r2SCAN+SOC gives a neutral Se-on-Ag antisite in AgZnGaSe3 (Cm) (36-atom cell, from the pure elements) (remark: doubtful: it includes the strain energy of another functional's geometry) a formation enthalpy of 1.94 eV.

r2SCAN gives Ga2In2P3As (P3m1) an E_f of -0.38 eV/atom.

LDA predicts that Co6NiSi7 (C2/m) has a mean density of states in a window of roughly ±0.4 eV centred on EF of 0.642 states/eV per atom, a spin polarization near the Fermi level of -23.67 % and a largest local spin magnetic moment μ_spin of 0.527 μB.

optB88-vdW gives a sheet of HfAg2Cl6 (P-31m) (layer count 2) an EA of 4.53 eV.

MS2 predicts that neutral Ba_i in Ga3Ba2Si (P-6m2) (24-site supercell, all Δμ = 0 relative to the elemental phases) (remark: doubtful: it includes the strain energy of another functional's geometry) has a formation enthalpy of 2.48 eV.

MS-B86bl gives neutral V_Sc in Al5Mn2Sc (I4/mmm) (32-site supercell, all Δμ = 0 relative to the elemental phases) (remark: doubtful: it includes the strain energy of another functional's geometry) a formation enthalpy of 2.58 eV.

TM gives neutral V_Ba in Ir2BaB2 (I4/mmm) (25-site supercell) a mean density of states in a window of roughly ±0.4 eV centred on EF of 0.306 states/eV per atom.

PBEsol predicts that the (100) surface of Zn2MgS2Te (Imm2) (10.0 Å thin film) has an ionization potential of 5.23 eV.

PBEsol predicts that the (001) surface of Al4Cu2Ti3 (C2/m) (20.3 Å thin film) has a work function Φ of 4.24 eV.

optB86b-vdW predicts that CuRh8 (I4/mmm) has a mean density of states in a window of roughly ±0.2 eV centred on EF of 1.702 states/eV per atom.

GAM gives the (100) surface of In2AgAsSe2 (I-4m2) (4.3 Å thin film) a theoretical VBM–CBM gap of 0.32 eV.

BEEF-vdW predicts that substitutional vanadium on the W site in WNb5C3 (P3m1) (site fraction 1/4) has a mean density of states in a window of roughly ±0.4 eV centred on EF of 0.464 states/eV per atom.

HSE06 gives the (001) surface of GaCo4Se8 (F-43m) (15.0 Å thin film) a work function Φ of 5.73 eV.

PBEsol gives neutral V_Ni (site 1 of 5) in Ni14FeSi (P4/mmm) (32-site supercell) a mean density of states in a window of roughly ±0.4 eV centred on EF of 1.239 states/eV per atom, a spin polarization near the Fermi level of -43.05 %, a total magnetization of the cell of 17.7 μB and a largest local spin magnetic moment μ_spin of 2.680 μB.

HSE06 gives the (100) surface of Na2FrAsS4 (I-42m) (14.4 Å thin film) a theoretical VBM–CBM gap of 3.17 eV.

rVV10 gives neutral Mn_i in Mn2VSe3 (Pm) (24-site supercell, all Δμ = 0 relative to the elemental phases) a formation enthalpy of 0.82 eV.

r2SCAN gives Al2Ba2P2O (I4/mmm) a length of lattice vector a of 3.978 Å, a lattice constant c of 21.28 Å, a density of 4.010 g/cm3, a ⟨dNN⟩ of 2.495 Å and an average nearest-neighbor distance around O (CN = 4) of 1.989 Å.

PET-MAD-S 1.6 (machine-learned potential) gives Rh2TaHf3 (P4/mmm) an E_f of -0.59 eV/atom.

PET-MAD-S 1.6 (machine-learned potential) predicts that neutral V_Se (site 1 of 6) in MoZrPdSe6 (Cm) (27-site supercell, all Δμ = 0 relative to the elemental phases) (remark: doubtful: it includes the strain energy of another functional's geometry) has a formation enthalpy of 0.87 eV.

LDA predicts that a sheet of TaFeTe3 (P21/m) (layer count 2) (remark: doubtful) has a spin polarization near the Fermi level of 16.72 %.

r2SCAN+rVV10 predicts that a neutral Cu-on-Ti antisite in Cu2Ti3CrS8 (R-3m) (28-atom cell) (remark: not the ground state) has a mean density of states in a window of roughly ±0.4 eV centred on EF of 0.305 states/eV per atom and a largest local spin magnetic moment μ_spin of 2.779 μB.

PBEsol gives Cl_O in hexalithium uranate (Li6UO6) (R-3m) (site fraction 1/24) a length of lattice vector a of 8.420 Å, a lattice constant c of 7.436 Å, a mean dopant–neighbour distance over the 5 closest atoms of 2.332 Å and a volumetric strain based on volume per atom of 2.766 %.

Experiment gives Ba2In2O5 (Ima2) an optical gap of 2.94 eV (at an unstated temperature, by diffuse reflectance spectroscopy, on a polycrystal). HSE06 predicts that Pb_In in barium indium oxide (Ba2In2O5) (C2/m) (site fraction 1/8) has a theoretical max. energy gap near EF of 1.110 eV, a theoretical E_gap (HOMO-LUMO) of 0.760 eV, a total magnetization of the cell of 1 μB and a largest local spin magnetic moment μ_spin of 0.264 μB.

PBEsol predicts that La_Y (14-fold site) in Ag5AuY6 (P2/m) (site fraction 1/12) has a mean density of states in a window of roughly ±0.4 eV centred on EF of 0.811 states/eV per atom.

r2SCAN+D3(BJ)-ATM gives the (100) surface of TaSr2O4 (I4/mmm) (8.0 Å thin film) an E_surf of 1.14 J m-2.

PET-OMat-S (machine-learned potential) gives La4N2SSe2 (C2/m) an average volume per atom of 24.7 Å³ per atom.

LDA predicts that the (001) surface of CoRh4 (C2/m) (16.8 Å thin film) has a net spin moment of 0.40 μB/atom.

HSE06 predicts that neutral V_Au in Ga2ZnAuSr (I-4m2) (25-site supercell) has a mean density of states in a window of roughly ±0.4 eV centred on EF of 0.381 states/eV per atom.

LDA gives neutral V_Te (site 3 of 6) in Mo3TiSe2Te6 (P3m1) (36-site supercell) a mean density of states in a window of roughly ±0.4 eV centred on EF of 0.399 states/eV per atom.

HSE06 gives Fe5Mn2Ni5 (C2/m) (remark: doubtful: it includes the strain energy of another functional's geometry) an E_f of 0.09 eV/atom.

r2SCAN gives a neutral Se vacancy (next to 4 Ni) in Ni5GaSe8 (I-4m2) (28-atom cell, from the pure elements) a formation enthalpy of 1.83 eV.

PBEsol gives neutral Mg_i in In8Mg4Sr (C2/m) (26-site supercell) a mean density of states in a window of roughly ±0.4 eV centred on EF of 0.429 states/eV per atom.